First-principles data

crystal  space group  system  expt.  functional  remark  result
TlFe(CO3)(SeO3)  P31c, No. 159  (0001) facet  -  r²SCAN+U+rVV10  -  specific surface energy 0.37 J/m^2
ordered Ba0.75Ca0.25F2  I4/mmm, No. 139  -  -  r²SCAN  -  theoretical band gap E_g 7.11 eV
SnGe8(2-1-14)  P-3, No. 147  -  -  r²SCAN+rVV10  -  workfunction 4.64 eV
Dy4Sn3O12  P-1, No. 2  -  -  derived from a search for surface states (r²SCAN)  4f levels left out  fraction of the bulk semilocal band gap retained at the surface 86 %
TiGeSi  Fdd2, No. 43  -  -  r²SCAN  -  E_form -0.43 eV/atom
LiZn3GaO5  Pna21, No. 33  -  -  HSE06  -  theoretical E_g^dir 3.25 eV; mass per unit volume 5.10 g/cm^3; decomposition energy (negative if stable) 14 meV per atom
Cu2ZnSiTe2Se2(101)  C2, No. 5  -  -  r²SCAN  -  specific surface energy 0.40 J/m^2
BN  F-43m  -  BN (hexagonal (h-BN), P63/mmc): smallest direct gap 6.45 eV (film, doped, 300 K, photocurrent excitation spectroscopy)  HSE06  -  theoretical E_g^dir 10.61 eV
Li2HgSn2F12  Cmm2  (100) surface  -  r²SCAN+rVV10  -  ionization potential (IP) 9.68 eV
La4Rh3  I-43d  (100) surface  -  r²SCAN+rVV10  perhaps lowered by a distortion  specific surface energy 1.07 J/m^2
Fe9Co4Zn12  I4/mmm, No. 139  -  -  r²SCAN, with faces that a learned potential relaxed and DFT didn't  -  E_f (5 nm NP, from slabs relaxed by MLIP, not DFT) 0.158 eV/atom
ZnAl2P2S  Cmc21  -  -  HSEsol  -  E_form -0.76 eV/atom
PbSm2ZrO7  P-4m2, No. 115  -  -  r²SCAN  -  mass per unit volume 7.68 g/cm^3; decomposition energy (negative if stable) 4 meV per atom
Be2Ga2Al4O11(001)  C2/c, No. 15  -  -  r²SCAN  -  specific surface energy 1.37 J/m^2
Pd3AsP3Se2  Pbcn, No. 60  -  -  r²SCAN  -  net magnetic moment μ 0.00 μB per atom
ZrNTe  R-3m, No. 166  -  -  r²SCAN  -  mass per unit volume 6.04 g/cm^3; decomposition energy (negative if stable) 51 meV per atom; crystal binding energy relative to isolated atoms 5.57 eV/atom; electronic DOS g(E_F) 0.41 per eV per atom
In15IrV15SbO64  P1, No. 1  -  -  HSE06  -  theoretical band gap E_g 1.90 eV
SrMn2F6  P-31m, No. 162  -  -  HSE06  -  E_form -3.29 eV/atom
K2DyReO6  Fm-3m, No. 225  -  -  PBE0  -  mass per unit volume 6.22 g/cm^3; decomposition energy (negative if stable) 49 meV per atom
RbBa2La18Cu32Au6  R-3m, No. 166  -  -  r²SCAN  -  net magnetic moment μ 0.00 μB per atom
Cu17In9Ga9RhO36  P3m1, No. 156  -  -  r²SCANh  -  E_form -1.37 eV/atom
CaFe15InSi15O48  P1  -  -  r²SCAN+U  -  incompressibility 90 GPa
Ge2ON2  Imm2  (010) surface  -  r²SCAN+rVV10  -  specific surface energy 1.61 J/m^2
CrNbMo2O10  Pmn21, No. 31  -  -  r²SCAN+U  -  site magnetic moment (max.) 2.31 Bohr magnetons; magnetization 0.00 T; energy gain of the FM state over the most stable alternative spin configuration -8 meV per magnetic atom
2H-NbSe2  P63/mmc  -  -  r²SCAN+rVV10  -  sliding energy barrier 1.86 meV Å⁻²; interlayer sliding barrier (at the harder gap if there are two) 1.86 meV Å⁻²
Ir2CuP2Br  I4/mmm, No. 139  -  -  r²SCAN  -  incompressibility 115 GPa
Sr3CrO5  P4/ncc, No. 130  -  -  HSE06  -  theoretical E_g^dir 3.65 eV
As4S4  C2/c  -  bulk modulus 10.9 GPa (single crystal, high-pressure single-crystal X-ray diffraction)  r²SCAN+D4  -  incompressibility 12 GPa
SiAsH(10-13)  P3m1, No. 156  -  -  r²SCAN  may be polar  specific surface energy 0.53 J/m^2
Mg25Al2O28  C2/m  -  -  HSEsol  -  theoretical band gap E_g 6.00 eV
Ba4Bi2Se  I-42d, No. 122  -  -  r²SCAN  -  E_form -1.52 eV/atom
Ti8Al4CN3  P-3m1  interstitial He  -  r²SCAN  in a cell of 48 atoms  E_bind (single He interstitial) -3.12 eV; effective volume of one added helium atom 4.7 Å³